First-principles data

| Compound | Space group | Case | Functional | Remark | Result | experiment |
|---|---|---|---|---|---|---|
| monoclinic HCoO2 | P21, no. 4 | - | rVV10 | doubtful: it relaxed to a cell whose proportions differ from the given one's by over 8% | volume 8.3 Å³/atom | HCoO2 (P63/mmc): volume = 7.77 Å³/atom (diffraction) |
| orthorhombic CdLuNO | Pmma, no. 51 | - | r²SCAN+D4 | - | hole mass (harmonic mean over directions) 0.693 m_e | - |
| KGaSiSeS3 | P1 | - | HSEsol | without LO-TO splitting | highest zone-center phonon frequency 534 cm-1 | - |
| monoclinic TaPtGe | P21/m, no. 11 | cell parameters taken from VPtGe | HSE06 hybrid DFT | - | theoretical band gap 0.00 eV | - |
| rhombohedral InAlPAs | R3m, no. 160 | -1% biaxial strain parallel to (0001) | r2SCAN meta-GGA | without LO-TO splitting | highest zone-center phonon frequency 422 cm-1 | - |
| orthorhombic HfTiCo2W2 | Imm2, no. 44 | - | r²SCAN+rVV10 | - | density of states within about 0.2 eV of the Fermi level 1.123 states/eV per atom | - |
| hexagonal TiAg2 | P6/mmm, no. 191 | - | EAM (force field) | - | elastic Debye temperature 251.9 K | - |
| ScAlB2N4 | Pm | - | r2SCAN meta-GGA | - | density 3.518 g/cm³; mean distance to the nearest neighbour 1.679 Å; lattice constant a 4.549 Å; lattice constant b 2.921 Å; lattice constant c 5.314 Å; β of the conventional cell 90.49 ° | - |
| trigonal W3MoS4Te4 | P3m1, no. 156 | - | PET-OMAD-S+D3(BJ) (machine-learned potential) | - | volume 19.5 Å³/atom | - |
| Cs2LiInF6 | P-3m1 | - | r2SCAN meta-GGA | without LO-TO splitting | highest zone-center phonon frequency 521 cm-1 | - |
| tetragonal Mo2RuIr5Al4 | I4/mmm, no. 139 | +1.6% strain applied along the [100] axis | DFT (PBEsol) | - | theoretical band gap 0.00 eV | - |
| cubic YRhCuZn | F-43m, no. 216 | - | r²SCAN+D3(BJ) | - | volume 16.3 Å³/atom | - |
| AgBiSnS4 | Imma | - | DFT (PBEsol) | - | formation energy -0.34 eV/atom | - |
| triclinic Ag2GaBSSe3 | P1, no. 1 | +1% biaxial strain parallel to (001) | r2SCAN meta-GGA | - | longest distance from Ag to its first shell of neighbours 2.800 Å; strain normal to the (001) plane -1.529 % | - |
| monoclinic Sr6S5 | C2/m, no. 12 | - | r2SCAN meta-GGA | - | formation energy -2.22 eV/atom | - |
| YCo4Ga | F-43m | - | DFT (PBEsol) | - | elastic constant C44 38.86 GPa; largest spin moment on one atom 1.104 μB; Poisson's ratio (Hill average) 0.404; longitudinal speed of sound in a polycrystal 4.785 km/s; transverse speed of sound in a polycrystal 1.920 km/s; elastic Debye temperature 274.1 K | YCo4Ga (alloy, P6/mmm): ordered moment = 1 μB (for Co, 293 K, neutron powder diffraction) |
| RbCsSc2Te4 | P-6m2 | - | r2SCAN meta-GGA | - | static dielectric constant 13.9 | - |
| orthorhombic In4AlP3Sb2 | Imm2, no. 44 | - | B3PW91 | - | theoretical band gap 1.04 eV | - |
| V3In | P4/mmm | - | r2SCAN meta-GGA | - | lattice constant a 3.124 Å; lattice constant c 6.208 Å; density 7.333 g/cm³; mean distance to the nearest neighbour 2.630 Å; mean distance from V to its 9 nearest neighbours 2.666 Å | - |
| rhombohedral Ga5Al2SbAs6 | R3m, no. 160 | +1% strain applied along the [11-20] axis | DFT (PBEsol) | - | lattice constant a 4.052 Å; lattice constant c 69.38 Å; density 4.884 g/cm³; mean distance to the nearest neighbour 2.464 Å; shortest distance from Sb to its first shell of neighbours 2.559 Å; longest distance from Sb to its first shell of neighbours 2.638 Å | - |
| monoclinic Cs2KRbAu2P2 | Pm, no. 6 | - | DFT (PBEsol) | - | bulk modulus 21 GPa | - |
| Sr2ZnO3 | Immm | - | DFT (PBEsol) | - | bulk modulus 101 GPa | - |
| monoclinic SnHf2SiO8 | P2/m, no. 10 | - | MACE-MPA-0 (machine-learned potential) | without LO-TO splitting | highest zone-center phonon frequency 816 cm-1 | - |
| tetragonal MgBeSi2P4 | I-4, no. 82 | - | HSE06 hybrid DFT | - | mean electron effective mass 0.36 m_e | - |
| tetragonal Pd2PtAu | P4/mmm, no. 123 | - | PET-OMat-S (machine-learned potential) | without LO-TO splitting | highest zone-center phonon frequency 186 cm-1 | - |
| MgHf2Zr | P4mm | - | WC | - | density of states within about 0.2 eV of the Fermi level 0.897 states/eV per atom; mean Fermi velocity 2.983 10⁵ m/s | - |
| Cd2HgZnSe3S | Pmm2 | - | PET-MAD-S 1.6 (machine-learned potential) | - | lowest optical phonon at the zone centre (negative if imaginary) 24.28 cm⁻¹ | - |
| tetragonal BaZnSnSi2 | I-4m2, no. 119 | - | vdW-DF3-opt1 | doubtful: it includes the strain energy of another functional's geometry | formation energy -0.20 eV/atom | - |
| monoclinic B2Al2PSb2As | C2, no. 5 | - | HSE06 hybrid DFT | - | lowest optical phonon at the zone centre (negative if imaginary) 105.1 cm⁻¹ | - |
| rhombohedral LuScB2O6 | R-3, no. 148 | -0.5% strain applied along the [0001] axis | CAM-B3LYP | - | theoretical band gap 9.97 eV | - |
| trigonal HgZn7S8 | P3m1, no. 156 | - | PET-MAD-S 1.6 (machine-learned potential) | without LO-TO splitting | highest zone-center phonon frequency 347 cm-1 | - |
| BaSr3SbBr5 | Imm2 | -2.4% biaxial strain in the (010) plane | HSE06 hybrid DFT | - | theoretical band gap 1.92 eV | - |